Simulation summary

| Formula | Space group | System | Method | Result | experimental value |
|---|---|---|---|---|---|
| W2In2BC | Amm2 | - | MACE-MPA-0 (machine-learned potential) | ΔHf 0.31 eV atom⁻¹ | - |
| AuPbO2 | P63/mmc | uniaxial strain ε = -1.6% along [0001] | PBEsol | N(E) within ~0.2 eV of EF 0.356 states/eV per atom; total energy per atom referenced to zero strain 1.682 meV/atom; longitudinal stress in uniaxial tension (+) or compression (−) -1.811 GPa | - |
| TiPdSi2 | P21/m | +2.4% isotropic strain within the (100) plane | LDA | cell volume per atom 14.7 Å3/atom | - |
| Ti2YScO6 | P3m1 | at p = 1.5 GPa | SCAN | N(E) within ~0.2 eV of EF 0.365 states/eV per atom; spin polarization around the Fermi energy 100 %; largest local magnetic moment (spin contribution) 0.953 μ_B | - |
| Fe4Co3Pd | Im-3m | - | LDA | N(E) within ~0.2 eV of EF 1.206 states/eV per atom; spin polarization around the Fermi energy -75.10 %; largest local magnetic moment (spin contribution) 2.617 μ_B | - |
| LiCu4PSb2 | P4/mmm | - | PET-MAD-S 1.6 (machine-learned potential) | wavenumber of the lowest-lying optical phonon at the Brillouin zone centre (negative if imaginary) -101.0 1/cm | - |
| MoNiP | P-62m | - | PBEsol | N(E) within ~0.2 eV of EF 0.711 states/eV per atom | - |
| In3Sb3Se4Te5 | Cm | - | PET-OMat-S+D3(BJ) (machine-learned potential) | Hill shear modulus 16.07 GPa; VRH-averaged elastic modulus E 41.91 GPa | - |
| Pb2BiTaO6 | Pmm2 | - | rVV10 | cell length a 3.975 angstrom; b-axis length 8.013 angstrom; length of lattice vector c 5.438 angstrom; calculated density 8.630 g/cm³; ⟨dNN⟩ 2.108 angstrom | - |
| AlB2P2Sb | P3m1 | at 2.5 GPa | PBE | wavenumber of the lowest-lying optical phonon at the Brillouin zone centre (negative if imaginary) 94.33 1/cm | - |
| tetragonal perovskite BaPbO3 | - | - | r2SCAN | cell volume per atom 15.8 Å3/atom | BaPbO3 (C2/m): volume 15.47 Å³/atom (diffraction) |
| Ti4TaC5 | R-3m | - | PET-OMat-S (machine-learned potential) | wavenumber of the lowest-lying optical phonon at the Brillouin zone centre (negative if imaginary) 102.9 1/cm | - |